{"formula": "AuAgSn8", "sg": "C222", "xc": "optB88-vdW", "cell volume per atom [A^3/atom]": 26.5}
{"formula": "zinc-blende ZnS", "sg": "F-43m", "expt.": "volume 19.78 Å³/atom (diffraction)", "xc": "optB88-vdW", "cell volume per atom [A^3/atom]": 20.3}
{"formula": "tetragonal BaTiO3", "sg": "P4mm", "case": "-0.5% (001) biaxial strain", "expt.": "unstrained BaTiO3 (P4mm): volume 12.86 Å³/atom (diffraction)", "xc": "rigid-ion Morse (force field)", "remark": "doubtful", "cell volume per atom [A^3/atom]": 12.8}
{"formula": "Bi2RuTiO6", "sg": "P4/mmm", "xc": "DFT-PBEsol", "cell volume per atom [A^3/atom]": 12.0}
{"formula": "KI", "sg": "Pm-3m", "expt.": "KI (Fm-3m): volume 44.09 Å³/atom (diffraction)", "xc": "DFT (LDA)", "cell volume per atom [A^3/atom]": 35.2}
{"formula": "cubic LaMnO3", "case": "at 9 GPa", "expt.": "LaMnO3 (Pnma) at ambient pressure: volume 12.24 Å³/atom (298 K, diffraction)", "xc": "CHGNet 0.3.0 (machine-learned potential)", "cell volume per atom [A^3/atom]": 11.7}
{"formula": "ScCd2", "sg": "Fd-3m", "xc": "DFT (LDA)", "cell volume per atom [A^3/atom]": 20.6}
{"formula": "CuBr2", "sg": "C2/m", "case": "-1.6% (001) biaxial strain", "expt.": "unstrained CuBr2 (C2/m): volume 25.58 Å³/atom (293 K, diffraction)", "xc": "GFN1-xTB (tight binding)", "remark": "doubtful: it relaxed to a cell whose proportions differ from the given one's by over 8%", "cell volume per atom [A^3/atom]": 23.7}
{"formula": "rutile TaO2", "sg": "P42/mnm", "expt.": "TaO2 (I41/a): volume 11.31 Å³/atom (diffraction)", "xc": "PET-MAD-S 1.6 (machine-learned potential)", "cell volume per atom [A^3/atom]": 11.7}
{"formula": "CaCuP", "sg": "P63/mmc", "case": "+1.5% (0001) biaxial strain", "xc": "DFT (r2SCAN)", "cell volume per atom [A^3/atom]": 18.7}
{"formula": "Ga5P3As2", "sg": "R3m", "xc": "DFT-PBE", "cell volume per atom [A^3/atom]": 22.0}
{"formula": "Ba2Ni2Cd", "sg": "C2/c", "xc": "DFT-PBE", "cell volume per atom [A^3/atom]": 26.3}
{"formula": "Ca2YCr3O8", "sg": "P4/mmm", "xc": "PBE+U", "cell volume per atom [A^3/atom]": 12.4}
{"formula": "calcite-type GaBO3", "case": "under uniaxial strain of -0.5% in the [1-100] direction", "expt.": "unstrained GaBO3 (R-3c): volume 8.53 Å³/atom (100 K, diffraction)", "xc": "DFT-PBEsol", "cell volume per atom [A^3/atom]": 8.6}
{"formula": "Sn", "sg": "Pm-3m", "expt.": "Sn (I41/amd): volume 27.05 Å³/atom (diffraction)", "xc": "DFT (LDA)", "cell volume per atom [A^3/atom]": 27.0}
{"formula": "cubic GeSe", "expt.": "GeSe (Pnma): volume 22.57 Å³/atom (diffraction)", "xc": "SCAN", "cell volume per atom [A^3/atom]": 22.0}